First-principles data

r²SCAN+U gives tapiolite FeO6Ta2 a formation energy from the elements of -2.87 eV/atom.

PBE predicts that B2 AlPt (no spin) has a computed bandgap energy of 0.00 eV. In experiments on AlPt (cubic chiral B20 (FeSi type), P213), the band gap is 0 eV (metallic, no gap).